Calculated properties

compound & space group & case & experiment & method & remark & computed band gap [eV] \\
\hline
Ti2VSi3 & Amm2, No. 38 & - & - & DFT-HSE06 & - & 0.00 \\
InGa3AlSb5 & Cm & - & - & HISS+SOC & - & 0.91 \\
Ba2AuSe & Pmmn, No. 59 & (100) surface plane, 9.1 Å thick & - & SOGGA & - & 0.00 \\
ordered RuGe0.5Si0.5 & P21, No. 4 & (100) surface plane, 9.5 Å thick & bulk RuGe0.5Si0.5 (alloy, P213): band gap = 0.2 eV (electrical transport) & LAK & - & 0.00 \\
Ti6NO2 & P-31m, No. 162 & (11-20) surface plane, 5.1 Å thick & - & DFT-HSE06 & - & 0.00 \\
Ca3Pd2Ag & P4/mmm, No. 123 & (110) surface plane, 10.0 Å thick & - & DFT-r2SCAN & - & 0.00 \\
Zn2Al3 & P-3m1, No. 164 & (0001) surface plane, 11.5 Å thick & - & DFT (LDA) & - & 0.00 \\
Cr4Fe & C2/m, No. 12 & (100) surface plane, 11.5 Å thick & - & DFT-r2SCAN & doubtful & 0.00 \\
Hf5In & P4/mmm & (110) surface, 6.6 Å film & - & DFT-HSE06 & - & 0.00 \\
CaNiAl & Pbcm, No. 57 & (010) surface plane, 7.5 Å thick & - & DFT-HSE06 & - & 0.00 \\
Ti5Si & Cmmm & (100) surface, 5.9 Å film & - & DFT-HSE06 & - & 0.00 \\
tritin tetroxide (Sn3O4) & P21/c, No. 14 & isolated sheet, 2 layers thick & Sn3O4 (P21/c): band gap = 2.46 eV (powder, nanostructure, UV-vis diffuse reflectance) & HSEsol & - & 2.69 \\
potassium astatide (KAt) & Fm-3m, No. 225 & (110) surface plane, 12.7 Å thick & - & DFT-r2SCAN & - & 3.36 \\
CsAu2F7 & C2/c, No. 15 & (001) surface plane, 12.6 Å thick & - & HISS+SOC & - & 5.05 \\
CoNi3Cu2 & Pmn21, No. 31 & (100) surface plane, 7.4 Å thick & - & HSE03 & - & 0.00 \\
DyAgCu4 & I-4m2, No. 119 & - & - & DFT-r2SCAN & - & 0.00 \\
Co2PdNi & P-6m2, No. 187 & (11-20) surface plane, 6.4 Å thick & - & HISS & - & 0.00 \\
L21 Ni2CuSb & - & - & - & DFT-r2SCAN & - & 0.00 \\
Ti2RuNiGe2 & Pmn21, No. 31 & - & - & HSE03 & - & 0.00 \\
Rb2PbCd2Se4 & C2/m, No. 12 & - & - & DD-r2SCANH & - & 2.43 \\
V3Cr4 & R3m, No. 160 & (11-20) surface plane, 6.1 Å thick & - & HISS & - & 0.00 \\
yttrium pentaphosphide (YP5) & P21/m, No. 11 & - & - & DFT-HSE06 & - & 0.70 \\
HgF2 & Fm-3m & - & - & DFT (LDA) & - & 0.67 \\
BaLiCdGa2 & C2 & - & - & DFT-HSE06 & - & 0.00 \\